DFT results

| Crystal | Symmetry | Case | Functional | Remark | Result | experiment |
|---|---|---|---|---|---|---|
| α′-FeCo | - | (210) surface | r²SCAN+rVV10 | - | workfunction 4.42 eV | - |
| HfTa2Ir2CuInSn2 | Imm2 | - | DFT-r2SCAN | - | compression modulus 161 GPa | - |
| Tl4Sr8AlNb10ReO40 | P4/m | - | r²SCANh | - | formation energy from the elements -2.84 eV per atom | - |
| NbIrSn | F-43m | no spin | DFT-r2SCAN | - | D_calc 11.24 g/cc; cohesive energy per atom 6.26 eV per atom | - |
| FeIrTa2O8 | Cmm2 | - | r²SCAN+U | - | modulus of rigidity (G) 91 GPa; Young's modulus (Y) 241 GPa | - |
| Cs2Sc3O2N2 | P21/m | - | r²SCAN+rVV10 | - | cell volume per atom 28.7 Å³/atom | - |
| Tl2Hf2O5 | P-1 | - | DFT-HSE06 | - | computed E_g^dir 2.61 eV; computed band gap with SOC 2.22 eV | - |
| hcp Al | - | compare: elements | RPBE | - | RPBE equilibrium volume 16.96 Å³/atom; energy of formation E_f at the RPBE level 0.031 eV per atom | Al (Fm-3m): volume 16.60 Å³/atom (diffraction) |
| BaSrTeS | R3m | (11-20) surface | RPBE | relaxed again to a volume 11% larger than its try's | H adsorption energy (RPBE) 1.32 eV | - |
| TlNbF8 | P-1 | - | r²SCAN+rVV10 | - | D_calc 4.38 g/cc; formation energy with respect to competing phases 49 meV/atom; cohesive energy per atom 4.41 eV per atom | - |
| CaMo2S3 | P-1 | - | DFT-r2SCAN | - | cell volume per atom 21.1 Å³/atom | - |
| Li6VO5Cl | F-43m | (111) surface | DFT-r2SCAN | may be polar | γ_surf 0.81 J m-2 | - |
| BaCuScS3 | Cmcm | - | DFT-r2SCAN | - | computed E_g 1.07 eV | band gap 2.06 eV (powder, diffuse reflection spectroscopy) |
| Sr2ThSi4O12 | P4/nbm | - | DFT-r2SCAN | - | cell volume per atom 13.8 Å³/atom | - |
| FeO | C2/c | - | r²SCAN+U | - | magnetic moment per atom 0.00 μB/atom | - |
| Ir2CuB | P63/mmc | (0001) surface, slab: large | RPBE | - | energy of adsorption of H2O (GGA-RPBE) -0.16 eV; energy of adsorption of NH3 (GGA-RPBE) -0.74 eV; DFT-RPBE adsorption energy of H2O relative to that of NH3 0.58 eV | - |
| MgPtTeO6 | P6322 | - | DFT-HSE06 | - | computed E_g 3.91 eV | - |
| Ag16Cd7Mn2Sn7Te24S6I2 | Cm | - | DFT-r2SCAN | - | compression modulus 41 GPa | - |
| rock-salt ZnO | - | N substitutional on O | r²SCAN, against HSE06's band edges | - | deepest defect transition level, from the nearer of the VBM and CBM 1.35 eV; defect acceptor level above the valence band edge 1.38 eV; classical carrier capture barrier ΔE_b 0.47 eV; photon energy at the acceptor emission maximum 0.93 eV | - |
| GdFeO3-type YVO3 | - | (112) surface, slab: large | the study of adsorption in HSE06+D4 (starting from r²SCAN's structures) | - | adsorption energy of hydrogen from HSE06 with the D4 dispersion correction -0.28 eV | - |
| BaInF5 | P21/c | - | DFT-r2SCAN | - | magnetic moment per atom 0.00 μB/atom | - |
| La3InO6 | R-3 | - | DFT-r2SCAN | without LO-TO splitting | ω_max(Γ) 539 cm-1 | - |
| Ca4NiCo3Si8O24 | P1 | (001) surface | r²SCAN+U | - | adsorption energy of H2O at a cation site -1.39 eV; adsorption energy of CO at a cation site -0.57 eV; ΔΔE_ads(CO − H2O) at a metal/metalloid ion site 0.82 eV | - |
| Ir2In3 | P-3m1 | - | r²SCAN+rVV10 | - | magnetic moment per atom 0.00 μB/atom | - |